Task: estimate the rVV10 result for C26H10N4 [P-1] (at 8 GPa) (remark: doubtful: the cell isn't fully relaxed; without LO-TO splitting).
Answer: highest zone-center phonon 3202 cm-1

Task: estimate the rVV10 result for C5H10F6N2O4Se2 [P21/c] (remark: without LO-TO splitting).
Answer: highest zone-center phonon 3187 cm-1

Q: What does PET-OMAD-S (machine-learned potential) give for Nb2Ti3Si4 [P21/c] (remark: without LO-TO splitting)?
A: The highest zone-center phonon is 485 cm-1.

Task: estimate the MACE-MPA-0+D3(BJ) (machine-learned potential) result for GaO3Sb [P4mm] (remark: without LO-TO splitting).
Answer: highest zone-center phonon 605 cm-1

Q: What does PET-OMAD-S (machine-learned potential) give for MgPb4Se4Te [R3m] (remark: without LO-TO splitting)?
A: The highest zone-center phonon is 222 cm-1.

Task: estimate the EAM (force field) result for Co2Cu5Ni5 [C2/m] (remark: without LO-TO splitting).
Answer: highest zone-center phonon 304 cm-1

Q: What does PET-OMat-S (machine-learned potential) give for Cu2Hg2Mg3P4 [P-3m1] (remark: without LO-TO splitting)?
A: The highest zone-center phonon is 256 cm-1.

Task: estimate the DFT-PBEsol result for Rh4NiSi2 [R-3m] (remark: without LO-TO splitting).
Answer: highest zone-center phonon 336 cm-1

Q: What does MACE-MPA-0 (machine-learned potential) give for Ba3Bi2Se7 [I4/mmm] (remark: without LO-TO splitting)?
A: The highest zone-center phonon is 214 cm-1.

Task: estimate the DFT (LDA) result for CO2 [P42/mnm] (under an applied pressure of 4 GPa) (remark: without LO-TO splitting).
Answer: highest zone-center phonon 2401 cm-1
In experiments on CO2 (alpha-CO2 (cubic), Pa-3), the highest zone-centre phonon is 2344 cm⁻¹ (film, 65 K, infrared transmission spectroscopy).

Q: What does r²SCAN+D3(BJ) give for C2H12F6N6Ti [C2/m] (under an applied pressure of 4 GPa) (remark: without LO-TO splitting)?
A: The highest zone-center phonon is 3603 cm-1.

Q: What does DFT-PBEsol give for PbPo [F-43m] (remark: without LO-TO splitting)?
A: The highest zone-center phonon is 91 cm-1.

Q: What does DFT-PBEsol give for BiGaHf2Pt2 [P-4m2] (remark: without LO-TO splitting)?
A: The highest zone-center phonon is 185 cm-1.

Task: estimate the DFT-PBEsol result for Cd2S2SeZn [P3m1] (under an applied pressure of 1.5 GPa) (remark: without LO-TO splitting).
Answer: highest zone-center phonon 311 cm-1

Task: estimate the rev-vdW-DF2 result for Ga2TeSe [P63mc] (-1.6% biaxial strain in the (0001) plane) (remark: without LO-TO splitting).
Answer: highest zone-center phonon 288 cm-1

Task: estimate the PET-MAD-S 1.6 (machine-learned potential) result for MoO12W3 [I4mm] (remark: without LO-TO splitting).
Answer: highest zone-center phonon 1026 cm-1

Q: What does DFT-PBEsol give for LiPtSn [F-43m] (remark: without LO-TO splitting)?
A: The highest zone-center phonon is 329 cm-1.

Q: What does SevenNet-0 (machine-learned potential) give for C4NTi4W [R-3m] (remark: without LO-TO splitting)?
A: The highest zone-center phonon is 661 cm-1.

Q: What does HSE12s give for InTiZn [P63/mmc] (remark: without LO-TO splitting)?
A: The highest zone-center phonon is 220 cm-1.

Q: What does DFT-r2SCAN give for F5MgSb [Immm] (remark: without LO-TO splitting)?
A: The highest zone-center phonon is 607 cm-1.

Task: estimate the PET-MAD-S 1.6 (machine-learned potential) result for IrSb [Fm-3m] (remark: without LO-TO splitting).
Answer: highest zone-center phonon 81 cm-1

Task: estimate the PET-OMat-S (machine-learned potential) result for Co3CuTaV [R3m] (remark: without LO-TO splitting).
Answer: highest zone-center phonon 407 cm-1

Q: What does MACE-MPA-0 (machine-learned potential) give for AlInTe2 [Cm] (remark: without LO-TO splitting)?
A: The highest zone-center phonon is 326 cm-1.

Task: estimate the DFT-PBEsol result for PbIn2SnO6 [R-3] (remark: without LO-TO splitting).
Answer: highest zone-center phonon 538 cm-1